Calculated properties

Crystal  Space group  Case  experimental value  Method  Remark  Result
In4Se3  No. 58  -  -  HSE06+D3  -  mean atomic volume 26.5 Å³/atom
zircon-type YAsO4  I41/amd  on the r2SCAN structure  -  QSGW with the vertex  -  calculated direct gap E_g^dir 7.93 eV
cubic TlMnCl3  -  -  -  vdW-DF-cx  -  calculated direct gap E_g^dir 2.40 eV
MnGa4  No. 229  -  a = 5.596 Å (cubic PtHg4 type, 300 K, powder X-ray diffraction)  BEEF-vdW  -  length of lattice vector a 5.658 angstrom
rock salt BaO  -  -  bulk modulus = 72 GPa (adiabatic)  PET-OMAD, Reuss's bound at 300 K, on a structure that the potential relaxed and DFT didn't  -  bulk modulus 66 GPa
Rh2VSn  I4/mmm  -  a = 4.062, c = 7.291 Å (tetragonally distorted Heusler)  HSEsol  -  length of lattice vector a 4.145 angstrom; length of lattice vector c 6.910 angstrom
hcp Zr  -  -  volume = 23.28 Å³/atom (diffraction)  r2SCAN  -  mean atomic volume 23.5 Å³/atom
Ba6Al4(B6O13)(B6O14)(BO3)2  No. 2  r2SCAN-optimized structure  -  HSE06  -  calculated direct gap E_g^dir 6.29 eV
rock salt RbI  No. 225  -  RbI (Fm-3m): highest zone-centre phonon = 76 cm⁻¹ (film, far-infrared transmission)  r2SCAN0  without LO-TO splitting  highest Γ-point phonon frequency 75 cm-1
C15 ZrMo2  No. 227  -  bulk modulus = 200.4 GPa (longitudinal and transverse sound velocities)  HSE06  -  bulk modulus 208 GPa
Rb2CuVS4  Fddd  -  -  LDA  -  calculated direct gap E_g^dir 1.57 eV
CdCl2-type FeCl2  -  -  ordered moment = 4.5 μB (rhombohedral, for Fe, neutron diffraction)  B3LYP  -  spin moment of iron 3.58 μ_B
MnSiO3  No. 14  -  MnSiO3 (rhodonite, P-1): formation enthalpy = -2.7348 eV/atom (298.15 K)  r2SCAN+U  -  formation energy from the elements -2.71 eV atom⁻¹
Ni3S2  No. 155  -  -  PBE0  -  spin moment of nickel 0.00 μ_B
wolframite-type MnWO4  -  -  -  MS2  in its own antiferromagnetic order  magnetization M 0.00 μ_B/atom
LiBaB9O15  No. 167  -  volume = 11.37 Å³/atom (293 K, diffraction)  MS2  -  mean atomic volume 11.5 Å³/atom